Computed values

SmLuO3 [Pnma]
functional: r2SCAN+rVV10
volume: 13.9 Å³ per atom

half-Heusler TiPtGe [F-43m]
functional: r2SCAN+rVV10
volume: 17.4 Å³ per atom

AlSiO3 [P-31m]
functional: r²SCAN
volume: 10.7 Å³ per atom

KZn4P3 [R-3m]
functional: r²SCAN
volume: 19.9 Å³ per atom
lab value: volume = 20.19 Å³/atom (200 K, diffraction)

RbTl(SO4)2 [R32]
functional: r2SCAN+rVV10
volume: 14.3 Å³ per atom

Bi4GeS7 [P-3m1]
functional: HSE06+D3
volume: 23.8 Å³ per atom

Nb3S2 [I4/mmm]
functional: vdW-DF-cx
volume: 16.6 Å³ per atom

TiTaN [P3m1]
functional: r²SCAN
volume: 12.8 Å³ per atom

Ti3ZnO [Pm-3m]
functional: r²SCAN
volume: 13.7 Å³ per atom

Mn5VO8 [P-1]
functional: r2SCAN+U
volume: 11.6 Å³ per atom

Tl2PtCl6 [Fm-3m]
functional: r2SCAN+rVV10
volume: 25.3 Å³ per atom
lab value: volume = 25.79 Å³/atom (diffraction)

Bi2WO6 [Aea2]
functional: HSE06
volume: 14.1 Å³ per atom
lab value: Bi2WO6 (Pca21): volume = 13.53 Å³/atom (296 K, diffraction)

D03 Ti3Nb
functional: PBEsol
volume: 16.7 Å³ per atom

Ru6Ga5Ge [P-3m1]
functional: r²SCAN
volume: 13.5 Å³ per atom

Zr2Mo2C3 [C2/m]
functional: r²SCAN
volume: 13.2 Å³ per atom

Pr2NdSi2 [P4/mbm]
functional: rev-vdW-DF2
volume: 26.3 Å³ per atom

Zr4Se [P2/c]
functional: r²SCAN
volume: 23.6 Å³ per atom

Fe4CoSiB2 [I4/mcm]
functional: r²SCAN
volume: 9.7 Å³ per atom

SrAuIn [Pnma]
functional: r2SCAN+rVV10
volume: 25.8 Å³ per atom

Sc2Zr5O13 [R3]
functional: r²SCAN
volume: 11.4 Å³ per atom

Hf2TiC2 [C2/m]
functional: r²SCAN
volume: 14.0 Å³ per atom

ScMg2Zn [Pmma]
functional: r²SCAN
volume: 20.2 Å³ per atom

Tc2Fe3Ga3 [Immm]
functional: r²SCAN
volume: 13.3 Å³ per atom

LiAgCl4 [C2/c]
functional: rev-vdW-DF2
volume: 22.2 Å³ per atom

LuGe2 [Cmcm]
functional: PBEsol
volume: 19.2 Å³ per atom

Sr9Sn3N2 [P-3m1]
functional: HSE06
volume: 31.4 Å³ per atom

CaPaF6 [P321]
functional: r²SCAN
volume: 12.8 Å³ per atom

V3Fe3C [Fd-3m]
functional: r²SCAN
volume: 11.4 Å³ per atom

tetragonal ZrO2
functional: r2SCAN+rVV10
volume: 11.2 Å³ per atom
lab value: volume = 11.13 Å³/atom (diffraction)

orthorhombic BaNb2O6 [C2221]
functional: r2SCANh
volume: 13.7 Å³ per atom
lab value: volume = 13.76 Å³/atom (diffraction)

LaBiO3 [R3c]
functional: r²SCAN
volume: 17.1 Å³ per atom

Na4WO5 [P-1]
functional: r2SCAN+rVV10
volume: 11.6 Å³ per atom